Mg5Rh2 (P63/mmc): theory against experiment

Volume: calculated: r2SCAN 18.09 Å³/atom; PBEsol 17.94 Å³/atom; revTPSS 18.08 Å³/atom | experiment: 18.09 Å³/atom (diffraction)